Simulation summary

Crystal & Symmetry & Case & Theory & Remark & Result & experiment \\
\hline
Mg5Bi & R32 & (10-10) surface, 8.0 Å film & DFT-PBEsol & - & mean density of states in a window of roughly ±0.2 eV centred on E$_F$ 0.436 states/eV per atom & - \\
beta-ZrSi & Cmcm & - & DFT-PBEsol & - & atomic volume 17.2 Å^3/atom & volume 17.49 Å³/atom (diffraction) \\
MnAu4Al2 & I4/mmm & - & DFT-PBEsol & - & mean density of states in a window of roughly ±0.4 eV centred on E$_F$ 0.414 states/eV per atom; largest atomic spin magnetic moment 3.553 μ_B & - \\
Pd$_2$AsTe & P2$_1$/c, #14 & - & DFT-PBEsol & - & mean density of states in a window of roughly ±0.4 eV centred on E$_F$ 0.474 states/eV per atom & - \\
Ba$_2$Sn$_2$S$_5$O & I4/mmm, #139 & - & DFT (r2SCAN) & doubtful & mean density of states in a window of roughly ±0.4 eV centred on E$_F$ 0.344 states/eV per atom & - \\
r-TiAl$_2$ & - & Pd$_{Al}$ (next to 8 Al and 4 Ti), sublattice concentration 1/16 & hybrid DFT (HSE06) & doubtful: it includes the strain energy of another functional's geometry & ΔE$_{sub}$ -1.04 eV & - \\
Ta3V2C5 & R-3m & neutral C vacancy (next to 6 V), 40-atom cell, from the pure elements & DFT-PBEsol & - & formation enthalpy -0.42 eV & - \\
AcZn$_2$VN$_4$ & I$\bar{4}$2m, #121 & neutral Zn$_{N}$, 32-atom cell, μ$_i$ = μ$_i$(pure element) & DFT-PBEsol & - & formation enthalpy 3.97 eV & - \\
Y2Sc3InN6 & P2/m & neutral N vacancy (next to 1 In, 3 Sc and 2 Y), 24-atom cell, from the pure elements & PET-OMAD-S+D3(BJ) (machine-learned potential) & - & formation enthalpy 3.16 eV & - \\
CuPtF$_6$ & R$\bar{3}$, #148 & (10$\bar{1}$0) surface, d$_{slab}$ = 7.2 Å & hybrid DFT (HSE06) & - & net magnetic moment μ 0.23 μB/atom & - \\
InBP$_2$ & P3m1, #156 & - & DFT-PBEsol & - & softest optical mode frequency at q = 0 (negative if unstable) 33.65 cm⁻¹ & - \\
NiAl$_4$ & I4/mmm, #139 & (1 1 0) surface, d$_{slab}$ = 5.9 Å & DFT (LDA) & doubtful & mean density of states in a window of roughly ±0.2 eV centred on E$_F$ 0.447 states/eV per atom & - \\
Zr$_2$Ti$_4$NbN$_7$ & R$\bar{3}$m, #166 & O$_{N}$ (site 2 of 4), 14.3% O substitution & MN15-L & - & mean density of states in a window of roughly ±0.4 eV centred on E$_F$ 0.392 states/eV per atom & - \\
Ni$_3$Pd$_3$InSn & Pm, #6 & - & MACE-MPA-0 (machine-learned potential) & - & transverse elastic wave velocity in the polycrystal 2.106 km/s; Debye temperature Θ$_D$ from the average sound velocity 286.9 K & - \\
Ti$_3$Mo$_2$Al & P4/mmm, #123 & (1 0 1) surface, d$_{slab}$ = 12.1 Å & EAM (force field) & - & surface energy σ 1.64 J/m^2 & - \\
TaSe4 & C2/c & - & DFT (r2SCAN) & - & lattice parameter a 8.440 Å; length of lattice vector b 8.440 Å; c 6.432 Å & - \\
In2Al2P3As & P3m1 & (11-20) surface, 4.0 Å film & hybrid DFT (HSE06) & - & conduction band minimum below the vacuum level 3.41 eV & - \\
Ge$_2$Si$_3$C$_2$ & R3m, #160 & As$_{Ge}$ (site 1 of 4), sublattice concentration 1/12 & PET-OMat-S (machine-learned potential) & - & ΔE$_{sub}$ -0.10 eV & - \\
Au$_4$Ag$_7$ & P$\bar{6}$m2, #187 & neutral Au$_{Ag}$ (11-fold site), 33 atoms per supercell & DFT-PBEsol & - & mean density of states in a window of roughly ±0.4 eV centred on E$_F$ 0.277 states/eV per atom & - \\
W$_2$IrCo & P4/mmm, #123 & Fe$_{Co}$, sublattice concentration 1/8 & DFT (r2SCAN) & - & lattice parameter a 3.816 Å; c 3.832 Å; mean dopant-site bond length (CN = 12) 2.700 Å; atomic volume change ΔΩ/Ω$_0$ 0.073 % & - \\
ScAu$_3$O$_6$ & P$\bar{1}$, #2 & Pb$_{Au}$ (site 2 of 3), 4.76% Pb substitution & DFT-PBEsol & - & total spin magnetic moment of the cell 1 μ_B; largest atomic spin magnetic moment 0.129 μ_B & - \\
HfPd$_4$Zn$_5$ & P4/mmm, #123 & (1 0 1) surface, d$_{slab}$ = 12.1 Å & WC & - & WF 4.01 eV & - \\
ZrTi$_4$VN$_6$ & P1, #1 & neutral Va$_{Ti}$ (site 3 of 4), 36 atoms per supercell & DFT (r2SCAN) & - & mean density of states in a window of roughly ±0.4 eV centred on E$_F$ 0.397 states/eV per atom & - \\
TaMoFe$_4$ & F$\bar{4}$3m, #216 & - & DFT-PBEsol & - & lattice parameter a 6.624 Å & - \\
Zr$_6$RhSn & Pm$\bar{3}$, #200 & Au$_{Rh}$, sublattice concentration 1/4 & AM05 & doubtful: it includes the strain energy of another functional's geometry & ΔE$_{sub}$ -0.48 eV & - \\
Mg2CdZn2Se5 & P1 & neutral Mg vacancy (site 2 of 2), 30-atom cell, from the pure elements & DFT (r2SCAN) & doubtful & formation enthalpy 5.46 eV & - \\
TiNb$_2$Mo$_4$Al & R$\bar{3}$m, #166 & (10$\bar{1}$0) surface, d$_{slab}$ = 6.5 Å & hybrid DFT (HSE06) & doubtful: it includes the strain energy of another functional's geometry & surface energy σ 2.75 J/m^2 & - \\
Sc$_6$MnAs$_2$ & P$\bar{6}$2m, #189 & (10$\bar{1}$0) surface, d$_{slab}$ = 18.7 Å & PET-OMat-S (machine-learned potential) & - & surface energy σ 0.91 J/m^2 & - \\
Mg5In4Ga & P4/mmm & Cd substituting for In (site 2 of 2), 1 in 16 & DFT-PBEsol & - & mean density of states in a window of roughly ±0.4 eV centred on E$_F$ 0.377 states/eV per atom & - \\
Ba$_2$CuGa$_3$Al$_4$ & C222, #21 & Si$_{Ga}$ (5-fold site), sublattice concentration 1/9 & hybrid DFT (HSE06) & - & mean density of states in a window of roughly ±0.4 eV centred on E$_F$ 0.281 states/eV per atom & - \\
La$_3$UAs$_4$ & Pm$\bar{3}$m, #221 & - & r²SCAN+SOC & doubtful: the cells may be in different spin or electronic states, so their differences needn't come from the stated change & net magnetic moment μ 0.31 μB/atom & - \\
Ga3PAsSb & Pmn21 & neutral Sb vacancy, 24-atom cell & hybrid DFT (HSE06) & - & calculated maximum gap around the Fermi energy 0.299 eV; calculated electronic gap between occupied and empty levels 0.000 eV & - \\